First-principles data

We ran HSE06 on chalcopyrite copper aluminium diselenide [No. 122] and found that its average volume per atom is 21.9 Å^3/atom. When CuAlSe2 (I-42d) is measured, the volume is 21.54 Å³/atom (diffraction).
We ran RPBE on NaB3O5 [P21/c] and found that its theoretical energy band gap is 5.28 eV.
We ran vdW-DF-cx on cubic spinel cadmium chromite and found that its average volume per atom is 11.3 Å^3/atom. Measurements on CdCr2O4 (Fd-3m) find a volume of 11.34 Å³/atom (diffraction).
When rock-salt LaSb [Fm-3m] is calculated with PBE, the average volume per atom is 35.1 Å^3/atom. In experiments on it, the volume is 33.93 Å³/atom (diffraction).